Calculated properties

Formula	Space group	Case	Theory	Remark	Result	observed
Rb7LiO4	P-43m	-	DFT-HSE06	-	ρ 3.825 g/cc; mean nearest-neighbor separation 2.826 angstrom; a-axis length 6.623 angstrom; Li–neighbour distance averaged over the 4 closest atoms 2.737 angstrom; Rb–neighbour distance averaged over the 4 closest atoms 2.889 angstrom	-
orthorhombic Rb₂GeClBr₃	Immm	-	BEEF-vdW	without LO-TO splitting	highest phonon wavenumber at q = 0 (without LO–TO splitting) 115 1/cm	-
trigonal BaSi₂	P-3m1	+1.5% biaxial strain in the (0001) plane, other dimensions held	DFT-PBEsol	-	phonon-limited basal-plane resistivity at room temperature 25.30 micro-ohm cm; phonon resistivity ρ_ph parallel to c at room temperature 48.88 micro-ohm cm; electron-phonon interaction constant lambda 0.467; electronic mean free path at room temperature 6.890 nm	-
rhombohedral MnCaSi₂O₆	R-3	-1% uniaxial strain along [11-20]	DFT-r2SCAN	-	minimum optical phonon frequency ω_min at the Γ point (imaginary modes negative) 139.5 1/cm	-
rhombohedral ordered Ga₀.₄Al₀.₆P₀.₆As₀.₄	R3m	+1% biaxial strain in the (0001) plane	HSEsol	-	computed smallest direct gap 2.036 eV	-
rhombohedral AuKH₂	R-3m	-	DSH	-	computed energy gap 5.51 eV	-
hexagonal AlCu₂Ba	P6₃/mmc	-	DFT-HSE06	-	ΔH_f -0.22 eV atom⁻¹	-
Al₂ZnO₄ spinel	-	-2.25% uniaxial strain along [110], other dimensions held	DFT-HSE06	-	mean nearest-neighbor separation 1.900 angstrom; shortest center-to-vertex distance in the Al coordination polyhedron 1.891 angstrom; distance from Al to its farthest first-shell neighbor 1.908 angstrom	-
monoclinic Pt₂In₂Hf	C2/m	-	vdW-DF2	-	density of electronic states g(E) within roughly 0.4 eV on either side of the Fermi level 0.408 states/eV per atom	-
tetragonal Ca₅Sb₂OTe	P4/mmm	-	DFT-PBEsol	-	hole effective mass (harmonic mean over directions) 0.204 m_e; isotropic shear modulus μ (Hill approximation) 30.42 GPa; Young's modulus (Voigt–Reuss–Hill average) 75.50 GPa; single-crystal elastic constant C11 99.30 GPa; single-crystal elastic constant C12 26.08 GPa	-
2H-YCuO2	P63/mmc	+0.5% biaxial strain in the (0001) plane	AM05	-	volume per atom 15.3 Å³/atom	-
CoNi5Mg2C2	I4/mmm	-	SevenNet-0 (machine-learned potential)	-	B_0 145 GPa	-
trigonal MoZrSe₃Te	P3m1	-	DFT-HSE06	-	density of electronic states g(E) within roughly 0.2 eV on either side of the Fermi level 0.255 states/eV per atom	-
orthorhombic IrY₂Si	Amm2	+2% uniaxial strain along [001]	AM05	-	computed energy gap 0.00 eV	-
trigonal NbWTiC₃	P3m1	-	SevenNet-l3i5 (machine-learned potential)	-	B_0 301 GPa	-
trigonal CoK₂O₂F	P-3m1	-	DFT-HSE06	-	ΔH_f -1.69 eV atom⁻¹	-
trigonal Sr₂TeI₂	P-3m1	-	B1WC	-	computed energy gap 3.60 eV	-
rhombohedral ZnCd₂BeTe₄	R3m	+2% biaxial strain in the (0001) plane	DFT-PBEsol	-	computed energy gap 1.00 eV	-
triclinic Ga₂Si₂S₃O₃	P1	-	HLE16	-	computed energy gap 2.73 eV	-
tetragonal CuK₄CsO₂Se	P4/mmm	+1.5% uniaxial strain along [001]	mBEEF	-	volume per atom 30.3 Å³/atom	-
tetragonal Ga₂In₂Ba	I4/mmm	at 2 GPa	DFT (LDA)	-	density of electronic states g(E) within roughly 0.2 eV on either side of the Fermi level 0.212 states/eV per atom	-
MgPd2Al	Fm-3m	-	DFT-r2SCAN	-	density of electronic states g(E) within roughly 0.2 eV on either side of the Fermi level 0.359 states/eV per atom; isotropic shear modulus μ (Hill approximation) 45.42 GPa; Young's modulus (Voigt–Reuss–Hill average) 122.9 GPa; single-crystal elastic constant C11 166.7 GPa; single-crystal elastic constant C12 124.8 GPa; single-crystal elastic constant C44 75.76 GPa	-
orthorhombic FeB₂	Pmmn	on the lattice of RuB2	DFT-HSE06	-	minimum optical phonon frequency ω_min at the Γ point (imaginary modes negative) 215.3 1/cm	-
rhombohedral InKC₂O₆	R-3	+1.6% biaxial strain in the (0001) plane	DFT-PBEsol	without LO-TO splitting	highest phonon wavenumber at q = 0 (without LO–TO splitting) 1388 1/cm	-
Na2ZnSnSeS3	Cm	-	DFT-PBEsol	-	ΔH_f -0.76 eV atom⁻¹	-
triclinic Mo₂W	P-1	-3% biaxial strain in the (010) plane	HISS	-	density of electronic states g(E) within roughly 0.2 eV on either side of the Fermi level 0.349 states/eV per atom; elastic strain energy 50.88 meV/atom; mean in-plane stress σ_∥ (positive = tensile) -18.16 GPa	-
tetragonal NbWTa₄	P4/mmm	-	WC	-	density of electronic states g(E) within roughly 0.2 eV on either side of the Fermi level 1.151 states/eV per atom	-
orthorhombic CuGeO₃	-	+1% biaxial strain in the (001) plane, other dimensions held	PBEsol+SOC	not the ground state	computed energy gap 0.00 eV	unstrained CuGeO3 (orthorhombic chain germanate, Pmma): band gap = 3.5 eV (optical absorption)
MgZn4S3Te2	I-4m2	-	PET-OMat-S (machine-learned potential)	-	minimum optical phonon frequency ω_min at the Γ point (imaginary modes negative) 28.87 1/cm; mean phonon thermal conductivity κ_ph at a temperature of 300 K 5.398 W m-1 K-1; in-plane (⊥ c) lattice thermal conductivity at room temperature 6.722 W m-1 K-1; direction-averaged lattice contribution to the thermal conductivity at room temperature with every element isotopically pure 5.515 W m-1 K-1	-
InBY4Sb6	Cm	-	MACE-MPA-0 (machine-learned potential)	without LO-TO splitting	highest phonon wavenumber at q = 0 (without LO–TO splitting) 413 1/cm	-
cubic MnTa	Pm-3m	-	DFT-HSE06	without LO-TO splitting	highest phonon wavenumber at q = 0 (without LO–TO splitting) 243 1/cm	-
trigonal MoW₂Ta₂N₅	P3m1	+2.4% uniaxial strain along [0001]	DFT-PBEsol	-	a-axis length 2.864 angstrom; unit cell dimension c 14.61 angstrom; ρ 14.33 g/cc; mean nearest-neighbor separation 2.188 angstrom; shortest center-to-vertex distance in the N coordination polyhedron 2.157 angstrom; distance from N to its farthest first-shell neighbor 2.243 angstrom	-